DFT results

Meep, on r²SCAN predicts that intermetallic La2PtCu3 [Fmmm] has a wire-grid polarizer extinction ratio at 193 nm of 12.7 dB and a 193 nm transmittance as a wire-grid polarizer of 26 %.

G0W0 with the Wannier-Mott model (from r²SCAN) predicts that CdAlSbS [R3m] (remark: with the binding by the Wannier-Mott model) has a calculated optical bandgap at the G0W0/BSE level of 1.29 eV and a lowest zero-momentum exciton energy E_X (G0W0/BSE) of 1.29 eV.

G0W0 from r²SCAN gives disodium tellurate (Na2TeO4) [P21/c] a calculated smallest vertical QP gap minus fundamental QP gap (G₀W₀ without e–h interaction) of 0.07 eV.

HSEsol gives cubic rubidium sulphide a volume of 37.5 Å³ per atom. Experiment gives Rb2S (Fm-3m) a volume of 37.31 Å³/atom (diffraction).